{"formula": "C4H8N3O3P", "sg": "P21, #4", "expt.": "volume 9.84 Å³/atom (273 K, diffraction)", "xc": "r²SCAN+rVV10", "average volume per atom [Å3/atom]": 9.2}
{"formula": "FrTaBr6", "sg": "C2/c", "xc": "r²SCAN+rVV10", "average volume per atom [Å3/atom]": 33.3}
{"formula": "La3Ni2Ge2", "sg": "Immm", "xc": "DFT (r2SCAN)", "average volume per atom [Å3/atom]": 23.7}
{"formula": "AsAu2BaSe4", "sg": "I222, #23", "xc": "r²SCAN+rVV10", "average volume per atom [Å3/atom]": 27.6}